Simulation summary

1. ScTe<sub>2</sub> in Immm: SevenNet-l3i5 (machine-learned potential) average volume per atom 28.0 Å³ per atom
2. Cd3ZnS3Te in P3m1, at 4 GPa: Stillinger-Weber (force field) average volume per atom 24.1 Å³ per atom
3. TaMo in Fd-3m: OFR2 average volume per atom 16.5 Å³ per atom
4. Pt<sub>5</sub>Ni<sub>4</sub>Co in P4/mmm: PET-OMat-S (machine-learned potential) average volume per atom 13.3 Å³ per atom
5. Pd<sub>12</sub>In<sub>3</sub>Sn in P4/mmm: DFT-PBEsol average volume per atom 15.7 Å³ per atom
6. C<sub>6</sub>H<sub>8</sub>N<sub>10</sub>O<sub>10</sub> in P-1, -0.8% (010) biaxial strain: HSE06+D3 average volume per atom 10.0 Å³ per atom; vs measured: unstrained C6H8N10O10 (P-1): volume = 10.11 Å³/atom (173 K, diffraction)
7. carbon diselenide in P4<sub>2</sub>/mnm, 4 GPa: DFT (LDA) average volume per atom 21.3 Å³ per atom
8. HgZn3S3Se in P3m1: Stillinger-Weber (force field) average volume per atom 21.7 Å³ per atom
9. AlGaTe<sub>2</sub> in P4/nmm: PET-OMat-S (machine-learned potential) average volume per atom 25.7 Å³ per atom
10. Ba<sub>5</sub>Sb<sub>2</sub>OSe in P4/mmm: MACE-MPA-0 (machine-learned potential) average volume per atom 38.1 Å³ per atom
11. C15 CaPd<sub>2</sub>: DFT (LDA) average volume per atom 17.7 Å³ per atom
12. Mg<sub>2</sub>Ta<sub>2</sub>O<sub>7</sub> in C2/m, -1.5% [100] uniaxial strain: DFT (r2SCAN) average volume per atom 13.5 Å³ per atom
13. Pb<sub>5</sub>CdTe<sub>6</sub> in P-3m1, 2 GPa: GFN1-xTB (tight binding) average volume per atom 29.3 Å³ per atom
14. Pb<sub>3</sub>CdSe<sub>4</sub> in P4/mmm, +1% (100) biaxial strain: DFT-PBEsol average volume per atom 27.4 Å³ per atom
15. Sr<sub>12</sub>Ag<sub>2</sub>MgIn in Cmmm: DFT-PBEsol average volume per atom 41.3 Å³ per atom
16. AgHgSI in Pmma: PET-OMat-S (machine-learned potential) average volume per atom 30.9 Å³ per atom; vs measured: volume = 29.06 Å³/atom (diffraction)
17. CsVAs<sub>2</sub>Se<sub>7</sub> in C2: DFT (r2SCAN) average volume per atom 31.5 Å³ per atom
18. Hg<sub>5</sub>S<sub>3</sub>Se<sub>2</sub> in Cm: vdW-DF-C09 average volume per atom 27.6 Å³ per atom
19. ZrTa2SnSe8 in P2/m, -1% uniaxial strain along [010]: SCAN+rVV10 average volume per atom 24.5 Å³ per atom
20. CsMgIrCl6 in P312: PET-MAD-S 1.6 (machine-learned potential) average volume per atom 30.1 Å³ per atom
21. Pb<sub>3</sub>Zn<sub>3</sub>S<sub>4</sub>Te<sub>2</sub> in P3m1: hybrid DFT (HSE06) average volume per atom 29.2 Å³ per atom
22. AuInSe2 in R-3m: DFT (LDA) average volume per atom 26.4 Å³ per atom
23. Au<sub>2</sub>Ga in P6<sub>3</sub>/mmc: DFT (r2SCAN) average volume per atom 17.1 Å³ per atom; vs measured: Au2Ga (Cmc21): volume = 16.81 Å³/atom (diffraction)
24. pyrochlore Lu<sub>2</sub>V<sub>2</sub>O<sub>7</sub>, 8 GPa: SevenNet-0 (machine-learned potential) average volume per atom 10.9 Å³ per atom
25. phosphorus(III) fluoride in Ama2, 8 GPa: r2SCAN+D3(BJ) average volume per atom 12.0 Å³ per atom
26. TiAlMo<sub>5</sub> in Fmm2, 3 GPa: DFT (r2SCAN) average volume per atom 15.4 Å³ per atom
27. Sr2TaNO3 in Immm, -1.5% biaxial strain in the (001) plane: N12 average volume per atom 14.1 Å³ per atom
28. MgHg<sub>5</sub>S<sub>6</sub> in C222: PBEsol+D3 average volume per atom 24.3 Å³ per atom
29. RuBi<sub>4</sub>Br<sub>2</sub> in I4/m, +2% (110) biaxial strain: PET-OMat-S+D3(BJ) (machine-learned potential) (remark: doubtful: the cells may differ in a second way, such as a distortion that only some of them made, so their differences needn't come from the stated change) average volume per atom 30.4 Å³ per atom
30. AlSiO3 in P-31m: hybrid DFT (HSE06) average volume per atom 10.7 Å³ per atom
31. NaO<sub>2</sub>Br in C2/c: DFT (r2SCAN) average volume per atom 15.4 Å³ per atom
32. BaRu<sub>3</sub>Cu<sub>2</sub> in P6/mmm: DFT (LDA) average volume per atom 16.3 Å³ per atom